* CsLi2RhCl6 in R-3, at 6 GPa: HSE volume 22 Å³ per atom
* SiC in Cmmm: MACE-MPA-0+D3(BJ) (machine-learned potential) (remark: doubtful: it relaxed to a cell whose proportions differ from the given one's by over 8%) volume 13 Å³ per atom [experiment: SiC (24-layer polytype, R3m): volume 10.37 Å³/atom (diffraction)]
* Ag2Nb in P6/mmm: GGA-PBEsol volume 17 Å³ per atom
* scheelite CaO4W: SOGGA volume 13 Å³ per atom [experiment: volume 13.04 Å³/atom (298 K, diffraction)]
* Ba2SeH2 in P-3m1: mBEEF volume 28 Å³ per atom
* RuPtO4 in Cmmm, -2.4% biaxial strain in the (001) plane: AM05 volume 10 Å³ per atom
* At3Ga2 in I41/amd, +1.5% isotropic strain within the (110) plane: HSE volume 38 Å³ per atom
* GeTaV in I4/mmm: MACE-MPA-0 (machine-learned potential) volume 15 Å³ per atom